Calculated properties

At the r²SCAN+rVV10 level, Ta₃I₇ [C2/m] shows a cell volume per atom of 33.7 Å³/atom. Measurements on Ta3I7 (Cmce) find a volume of 34.08 Å³/atom (diffraction).
According to r²SCAN, CsPbO(CO₃) [Cm] has a cell volume per atom of 17.6 Å³/atom.